Simulation summary

alpha-PbO2-type GeO2 (Pbcn), +4.5% shear strain between [010] and [100] by DFT (r2SCAN) (remark: without LO-TO splitting) → highest optical phonon frequency at Γ 830 cm-1; vs observed: unstrained GeO2 (rutile, P42/mnm): highest zone-centre phonon = 870 cm⁻¹ (single crystal, nonpolarized backscattering Raman)
Mg2Hg3Zn3S8 (P3m1) by PET-OMAD-S+D3(BJ) (machine-learned potential) (remark: without LO-TO splitting) → highest optical phonon frequency at Γ 400 cm-1
HfPd2Sn (Fm-3m), on the lattice of LiPd2Sn by DFT-PBEsol (remark: without LO-TO splitting) → highest optical phonon frequency at Γ 193 cm-1
Pt3Ag (Cmmm, orthorhombic) by DFT (LDA) (remark: without LO-TO splitting) → highest optical phonon frequency at Γ 227 cm-1
Rb2SrCd2S4 (C2/m, monoclinic), +2% biaxial strain parallel to (001) by DFT-PBEsol (remark: without LO-TO splitting) → highest optical phonon frequency at Γ 287 cm-1
Cd2Zn3S3Se2 (Imm2) by Stillinger-Weber (force field) (remark: without LO-TO splitting) → highest optical phonon frequency at Γ 443 cm-1
MgPb3Se3Te (R3m, rhombohedral) by DFT (LDA) (remark: without LO-TO splitting) → highest optical phonon frequency at Γ 294 cm-1
PdO2 (palladium(IV) oxide) (P63mc, hexagonal), +1% biaxial strain parallel to (0001) by r2SCAN+D3(BJ) (remark: without LO-TO splitting) → highest optical phonon frequency at Γ 600 cm-1
Hf2AlC (R-3m), on the lattice of Hf2GaC by DFT-PBEsol (remark: without LO-TO splitting) → highest optical phonon frequency at Γ 616 cm-1
NiCuAl2 (Fm-3m, cubic) by HSE12s (remark: without LO-TO splitting) → highest optical phonon frequency at Γ 312 cm-1
Nb3V2Cr (Cmmm), +3.6% biaxial strain in the (001) plane, other dimensions held by DFT-PBEsol (remark: without LO-TO splitting) → highest optical phonon frequency at Γ 238 cm-1
CaMgAu2In2 (P-3m1, trigonal), keeping the SrMgAu2In2 lattice by PET-MAD-S 1.6 (machine-learned potential) (remark: without LO-TO splitting) → highest optical phonon frequency at Γ 185 cm-1